First-principles data

r²SCAN run on AgPd3Se6 [R3, rhombohedral], tellurium substitutional on selenium (Te_{Se}) (site 1 of 2), on 1 of 24 sublattice sites (remark: doubtful) finished: DOS within ~0.4 eV of EF = 0.441 states/eV per atom
r²SCAN+rVV10 run on MgNbGa2 [P4/mmm], Cd substituting for Mg, 1 in 8 finished: DOS within ~0.4 eV of EF = 0.474 states/eV per atom
HSE06 run on Hf3Cu2Zn3 [P-62m], neutral Cu vacancy, 24-atom cell finished: DOS within ~0.4 eV of EF = 0.641 states/eV per atom
r²SCAN run on Pt9ZrMg2 [P4/mmm, tetragonal] finished: DOS within ~0.4 eV of EF = 0.666 states/eV per atom
LDA run on TaHf3C2N2 [Cmmm, orthorhombic], neutral tantalum vacancy (V_{Ta}), 32 atoms/cell finished: DOS within ~0.4 eV of EF = 0.206 states/eV per atom
HISS run on AlAu3Y4 [Pmm2, orthorhombic], cadmium substitutional on gold (Cd_{Au}) (site 1 of 3), on 1 of 12 sublattice sites finished: DOS within ~0.4 eV of EF = 0.613 states/eV per atom
PBEsol run on L12 Pd3Fe finished: DOS within ~0.4 eV of EF = 1.018 states/eV per atom, spin polarisation near the Fermi level = -51.17 %, maximum spin magnetic moment on a single atom = 3.330 μB [measured: ordered moment 3 μB (for Fe, a preliminary value, reduced to 0 K, by neutron diffraction, on an ordered as-cast sample)]
mBEEF run on Sc5Te4 [I4/m, tetragonal], neutral helium in an interstitial position (He_{i}), 27 atoms/cell finished: DOS within ~0.4 eV of EF = 0.983 states/eV per atom
r²SCAN+D3(BJ) run on Pd12Sr [Immm, orthorhombic] finished: DOS within ~0.4 eV of EF = 1.307 states/eV per atom
HSE06 run on AlNiCoFe [F-43m, cubic], manganese substitutional on cobalt (Mn_{Co}), on 1 of 8 sublattice sites finished: DOS within ~0.4 eV of EF = 0.168 states/eV per atom, spin polarisation near the Fermi level = 33.13 %, maximum spin magnetic moment on a single atom = 3.400 μB
PBEsol run on Ru7Rh2Ni [P3m1], Co substituting for Ru (site 5 of 7), 3.57% Co finished: DOS within ~0.4 eV of EF = 1.047 states/eV per atom
mTASK run on AlMo4GeC2 [P-6m2, hexagonal], neutral molybdenum vacancy (V_{Mo}) (site 1 of 2), 32 atoms/cell finished: DOS within ~0.4 eV of EF = 0.477 states/eV per atom
rev-vdW-DF2 run on GaPd12Mg3 [P4/mmm, tetragonal], neutral nitrogen in an interstitial position (N_{i}), 32 atoms/cell finished: DOS within ~0.4 eV of EF = 0.757 states/eV per atom
PBEsol run on HfGa2-type Al2Ti, palladium substitutional on titanium (Pd_{Ti}), on 1 of 8 sublattice sites finished: DOS within ~0.4 eV of EF = 0.472 states/eV per atom
SOGGA run on AuNi4La2Sb3 [P-4m2, tetragonal], cadmium substitutional on gold (Cd_{Au}), on 1 of 4 sublattice sites finished: DOS within ~0.4 eV of EF = 0.574 states/eV per atom
r²SCAN run on Ba2CaAu3Sn4 [P-4m2], neutral O interstitial, 30-atom cell finished: DOS within ~0.4 eV of EF = 0.424 states/eV per atom
r²SCAN run on Cd3MgBa4 [Im-3m, cubic] finished: DOS within ~0.4 eV of EF = 0.848 states/eV per atom, Hill shear modulus = 13.05 GPa, Young's modulus (Voigt–Reuss–Hill average) = 32.29 GPa, highest zone-center phonon frequency of the computed cell = 148.3 cm⁻¹, excess enthalpy over a mechanical mixture of Pmma BaMg and Pmma BaCd = 6.323 meV atom⁻¹, Poisson's ratio (Voigt–Reuss–Hill average) = 0.237
LDA run on Ga2NiRh4Y [P4/mmm, tetragonal], neutral rhodium vacancy (V_{Rh}), 32 atoms/cell finished: DOS within ~0.4 eV of EF = 0.839 states/eV per atom, spin polarisation near the Fermi level = -20.62 %, total magnetization of the cell = 3.185 μB, maximum spin magnetic moment on a single atom = 0.490 μB
optPBE-vdW run on Sn2Cu4AgPd [Pm, monoclinic], neutral tin-on-palladium antisite defect (Sn_{Pd}), 32 atoms/cell finished: DOS within ~0.4 eV of EF = 0.280 states/eV per atom
LDA run on Sn7Ir5 [I4mm, tetragonal], indium substitutional on tin (In_{Sn}) (site 1 of 3), on 1 of 21 sublattice sites finished: DOS within ~0.4 eV of EF = 0.404 states/eV per atom
AM05 run on Mg4Rh2AuCu [R-3m], neutral Rh vacancy, 32-atom cell finished: DOS within ~0.4 eV of EF = 0.402 states/eV per atom
PBEsol run on CaMnFeGe2 [I-4m2], neutral Ge-on-Fe antisite, 25-atom cell finished: DOS within ~0.4 eV of EF = 0.613 states/eV per atom, spin polarisation near the Fermi level = -17.25 %, total magnetization of the cell = 15.6 μB, maximum spin magnetic moment on a single atom = 2.333 μB
r²SCAN run on Ba2CuZn3Sn4 [C222], Al substituting for Sn (site 1 of 3), 1 in 12 (remark: doubtful) finished: DOS within ~0.4 eV of EF = 0.312 states/eV per atom
r²SCAN run on GaZn2Ru4Ge [P4/mmm, tetragonal], neutral ruthenium-on-germanium antisite defect (Ru_{Ge}), 32 atoms/cell finished: DOS within ~0.4 eV of EF = 1.037 states/eV per atom
r²SCAN+rVV10 run on Au7Cu2 [P-62m], Zn substituting for Au (12-fold site), 1 in 21 (remark: doubtful) finished: DOS within ~0.4 eV of EF = 0.289 states/eV per atom
PBEsol run on BiPdTi6 [Pm-3, cubic], neutral palladium vacancy (V_{Pd}), 32 atoms/cell finished: DOS within ~0.4 eV of EF = 1.232 states/eV per atom
HLE17 run on In3AuBa [I4mm, tetragonal] finished: DOS within ~0.4 eV of EF = 0.440 states/eV per atom
r²SCAN run on HfBe2 [Cmmm, orthorhombic] finished: DOS within ~0.4 eV of EF = 0.522 states/eV per atom
r²SCAN run on L12 Ir3Ti finished: DOS within ~0.4 eV of EF = 0.705 states/eV per atom
PBEsol run on Zr3O [P6322, hexagonal], hydrogen substitutional on oxygen (H_{O}), on 1 of 6 sublattice sites finished: DOS within ~0.4 eV of EF = 0.742 states/eV per atom
r²SCAN run on 1T-platinum ditelluride, zinc substitutional on platinum (Zn_{Pt}), on 1 of 9 sublattice sites finished: DOS within ~0.4 eV of EF = 0.367 states/eV per atom
revTPSS run on Ag5Pb2O6 [P-31m], C substituting for O, 1 in 12 finished: DOS within ~0.4 eV of EF = 0.197 states/eV per atom